When cubic LiRuIn2 (Fm-3m, cubic) (+4.5% (110) biaxial strain) is calculated with PBE, the lowest zone-center optical phonon frequency (negative if imaginary) is 86.16 cm^-1.
When nitratine (NaNO3) (R-3c) (at 4 GPa) is calculated with PBEsol, the lowest zone-center optical phonon frequency (negative if imaginary) is 36.84 cm^-1.
When orthorhombic Ga3AsSb2 (Imm2, orthorhombic) (under uniaxial strain of -1.6% in the [100] direction) is calculated with PET-OMAD-S (machine-learned potential), the lowest zone-center optical phonon frequency (negative if imaginary) is 56.96 cm^-1.
We ran PBEsol on α-cuprous aluminum tetrachloride and found that its lowest zone-center optical phonon frequency (negative if imaginary) is 52.69 cm^-1, its mean clamped-ion dielectric constant is 3.170, its orientationally averaged refractive index in the long-wavelength limit is 1.781 and its signed birefringence (nε − nω) is 0.046.
We ran PBEsol on rutile titanium dioxide (P42/mnm, tetragonal) (under uniaxial strain of +4.5% in the [110] direction) and found that its lowest zone-center optical phonon frequency (negative if imaginary) is -213.0 cm^-1, its mean clamped-ion dielectric constant is 7.827 and its orientationally averaged refractive index in the long-wavelength limit is 2.798. Experiment gives unstrained TiO2 (rutile, P42/mnm) an electronic permittivity of 7.37 (weighted mean over directions) and a refractive index of 2.58 (single crystal, at 633 nm).
We ran PBE on fluorite magnesium fluoride (under uniaxial strain of -1% in the [110] direction) and found that its lowest zone-center optical phonon frequency (negative if imaginary) is 217.6 cm^-1.
When tetragonal GeSi2 (I-4m2, tetragonal) (under uniaxial strain of -1% in the [001] direction) is calculated with GFN1-xTB (tight binding), the lowest zone-center optical phonon frequency (negative if imaginary) is 81.41 cm^-1.
When rhombohedral ordered Sc0.6In0.4N (R-3m, rhombohedral) is calculated with PET-MAD-S 1.6 (machine-learned potential), the lowest zone-center optical phonon frequency (negative if imaginary) is 88.27 cm^-1.
When orthorhombic MnFe2Pd2Ni7 (Pmm2, orthorhombic) is calculated with SevenNet-l3i5 (machine-learned potential), the lowest zone-center optical phonon frequency (negative if imaginary) is 67.37 cm^-1.
When omega-phase titanium (at a pressure of 8 GPa) is calculated with PBE, the lowest zone-center optical phonon frequency (negative if imaginary) is 141.4 cm^-1.
When WNbSb2 (P-6m2) is calculated with MACE-MPA-0 (machine-learned potential) (remark: doubtful: it relaxed to a cell whose proportions differ from the given one's by over 8%), the lowest zone-center optical phonon frequency (negative if imaginary) is 116.3 cm^-1.
When Ga2TeSe (P63mc) is calculated with r2SCAN+rVV10, the lowest zone-center optical phonon frequency (negative if imaginary) is 17.34 cm^-1.
We ran MACE-MPA-0 (machine-learned potential) on orthorhombic Ca2PbSnO6 (Pmm2, orthorhombic) and found that its lowest zone-center optical phonon frequency (negative if imaginary) is -57.41 cm^-1.
We ran SevenNet-l3i5 (machine-learned potential) on FeCo2Ni (I4/mmm) and found that its lowest zone-center optical phonon frequency (negative if imaginary) is 158.7 cm^-1.
We ran r²SCAN on tetragonal ordered Hf0.5Ti0.5O2 (P-4m2, tetragonal) (in the unit cell of HfZrO4) and found that its lowest zone-center optical phonon frequency (negative if imaginary) is -174.1 cm^-1.
When tetragonal WGe2 (tungsten digermanide) (I4/mmm, tetragonal) is calculated with PBEsol, the lowest zone-center optical phonon frequency (negative if imaginary) is 172.2 cm^-1.
We ran MACE-MPA-0 (machine-learned potential) on TiOsAs (P31m) and found that its lowest zone-center optical phonon frequency (negative if imaginary) is 61.56 cm^-1.
We ran MACE-MPA-0 (machine-learned potential) on hexagonal tungsten carbide (P-6m2, hexagonal) and found that its lowest zone-center optical phonon frequency (negative if imaginary) is 579.0 cm^-1.
When rhombohedral SnCN2 (R-3m, rhombohedral) is calculated with optB88-vdW, the lowest zone-center optical phonon frequency (negative if imaginary) is 84.62 cm^-1.
When orthorhombic Cd3SiTe (Pmmm, orthorhombic) is calculated with LDA, the lowest zone-center optical phonon frequency (negative if imaginary) is 22.72 cm^-1.
When tetragonal AgPbAs (P42/mmc, tetragonal) (at a pressure of 3 GPa) is calculated with PBEsol, the lowest zone-center optical phonon frequency (negative if imaginary) is -61.60 cm^-1.
We ran PBEsol on beta-Si3N4 (P63/m) (+3.6% biaxial strain in the (0001) plane, other dimensions held) and found that its lowest zone-center optical phonon frequency (negative if imaginary) is 190.4 cm^-1 and its mean clamped-ion dielectric constant is 4.441. When unstrained Si3N4 (P63/m) is measured, the electronic permittivity is 4.
When cubic AuAg2Sn (Fm-3m, cubic) is calculated with PBE, the lowest zone-center optical phonon frequency (negative if imaginary) is 71.94 cm^-1.
When monoclinic Sc2GeSnO7 (Cm, monoclinic) is calculated with PBE, the lowest zone-center optical phonon frequency (negative if imaginary) is 29.59 cm^-1.
When TiSnSe4 (P3m1) (+1.5% uniaxial strain along [0001]) is calculated with PBE+D3(BJ), the lowest zone-center optical phonon frequency (negative if imaginary) is 20.42 cm^-1.
When hexagonal Mg2Pt3O8 (P63mc, hexagonal) is calculated with PET-OMAD-S (machine-learned potential), the lowest zone-center optical phonon frequency (negative if imaginary) is 62.54 cm^-1.
When 2H-CuGaO2 (P63/mmc) is calculated with PBEsol, the lowest zone-center optical phonon frequency (negative if imaginary) is 54.29 cm^-1, the mean clamped-ion dielectric constant is 5.932 and the orientationally averaged refractive index in the long-wavelength limit is 2.436.
When rock-salt indium arsenide (Fm-3m, cubic) (+0.8% (111) biaxial strain) is calculated with r²SCAN, the lowest zone-center optical phonon frequency (negative if imaginary) is 109.5 cm^-1.
We ran PBE on trigonal ScCuTe2 (P3m1, trigonal) and found that its lowest zone-center optical phonon frequency (negative if imaginary) is 66.72 cm^-1.
We ran PBE on ZrGeO4 (I-4m2) and found that its lowest zone-center optical phonon frequency (negative if imaginary) is 140.3 cm^-1.
When monoclinic Li5TaO5 (C2/m, monoclinic) is calculated with PBEsol, the lowest zone-center optical phonon frequency (negative if imaginary) is 114.2 cm^-1.
We ran MEAM (force field) on orthorhombic Mn2CoNi5 (Pmmm, orthorhombic) and found that its lowest zone-center optical phonon frequency (negative if imaginary) is 142.3 cm^-1.